Calculated properties

mBEEF gives the (10-10) surface of CaLa2Ag6 [P6/mmm] (21.4 Å film) an E_vac − EF of 3.36 eV.
DFT (r2SCAN) gives a neutral Ru antisite on the Y site (next to 6 Rh and 2 Ru) in Y6RuRh5 [Cmmm] (simulation box of 36 atoms) a mean density of states in a window of roughly ±0.4 eV centred on EF of 0.552 states/eV per atom.
SCAN+rVV10 gives TiRhSi [Pnma] a mean density of states in a window of roughly ±0.4 eV centred on EF of 0.682 states/eV per atom.
DFT (r2SCAN) predicts that Ge2Si5C5 [P3m1] has a unit-cell edge length a of 3.191 Å and a c of 16.66 Å.
DFT (r2SCAN) gives the neutral Ga vacancy (next to 2 P and 2 Sb) in InGa2P2Sb [Cm] (simulation box of 36 atoms) (remark: doubtful) a total spin magnetic moment of the cell of 0.309 μ_B and a largest atomic spin magnetic moment of 0.084 μ_B.
HISS predicts that HfCrRuAl [F-43m] has a magnetic moment per atom of 0.75 μB per atom.
DFT (PBEsol) predicts that USbSe [P4/nmm] has a mean atomic volume of 23.6 Å³/atom. In experiments on USbSe (P4/nmm), the volume is 25.20 Å³/atom (diffraction).
hybrid DFT (HSE06) predicts that the (110) surface plane of RuCuAl2 [Fm-3m] (slab thickness = 8.4 Å) has a mean density of states in a window of roughly ±0.2 eV centred on EF of 0.296 states/eV per atom.
hybrid DFT (HSE06) gives Ga at the Si position (9-fold site) in PdNi2Si4 [R-3m] (substitution level 1/16) a mean density of states in a window of roughly ±0.4 eV centred on EF of 0.223 states/eV per atom.
DFT (r2SCAN) predicts that LaCu4AsP2 [P4/nmm] has a unit-cell edge length a of 5.877 Å and a c of 7.388 Å.
PBEsol+D3(BJ) gives Lu at the Sr position (site 3 of 3) in delta-SrSiO3 (substitution level 1/6) (remark: doubtful: the moment doesn't fit the electron count, so bands are partly filled on this k-mesh) a total spin magnetic moment of the cell of 0.889 μ_B and a largest atomic spin magnetic moment of 0.436 μ_B.
r2SCAN+SOC gives the (101) surface plane of ordered LaGa0.8Al0.2 [P4/mmm] (slab thickness = 14.6 Å) an E_vac − EF of 3.23 eV.
DFT (r2SCAN) gives Sr4O3F2 [C2/m] (remark: doubtful) a harmonic mean of the directional hole effective masses of 2.185 m_e.
hybrid DFT (HSE06) gives Cd at the Ga position in ordered In0.2Ga0.4Al0.4P [I-4m2] (substitution level 1/6) a substitutional energy of 1.87 eV.
HISS predicts that the (11-20) surface plane of MgPbSnS3 [P3m1] (slab thickness = 4.0 Å) has a calculated Eg (direct) of 3.418 eV.
DFT (PBEsol) predicts that the (001) surface plane of PbS2 [Pnnm] (slab thickness = 10.9 Å) has a surface formation energy of 0.31 J/m^2.
HLE16 gives a thin (100)-oriented layer of Cd2HgTe3 (~14 Å thick ({11-20} of the parent hexagonal lattice), outermost Te replaced by Se) a calculated band gap of 1.54 eV.
DFT (LDA) gives the (100) surface plane of ordered Ga0.2Al0.8As0.4Sb0.6 [I-4m2] (slab thickness = 4.2 Å) an E_vac − E_CBM of 4.20 eV.
hybrid DFT (HSE06) gives a (001) film of TiNiAl2 (about 12 Å thick (on the ordered crystal's own axes), with Ge for the outermost Al) a mean density of states in a window of roughly ±0.2 eV centred on EF of 0.481 states/eV per atom.
DFT (LDA) gives the neutral N vacancy (site 2 of 2) in Zr8Ga4CN3 [P-3m1] (48-atom supercell, elemental reference states) (remark: doubtful: it includes the strain energy of another functional's geometry) a formation enthalpy of 5.44 eV.
DFT (PBEsol) predicts that the (100) surface of La6RuTe5 [C2/m] (11.0 Å film) has a surface formation energy of 0.92 J/m^2.
hybrid DFT (HSE06) predicts that the (100) surface plane of BaAu3Si [I4mm] (slab thickness = 9.3 Å) (remark: doubtful: it includes the strain energy of another functional's geometry) has a surface formation energy of 0.66 J/m^2.
DFT (PBEsol) gives the (110) surface plane of Mo4Cr5 [I4/mmm] (slab thickness = 6.3 Å) a surface formation energy of 3.07 J/m^2.
DFT (r2SCAN) gives a thin (001)-oriented layer of LiInF3 (around 13 Å in thickness, indices relative to the ordered structure's axes, outermost In exchanged for Ga) an E_vac − EF of 5.59 eV.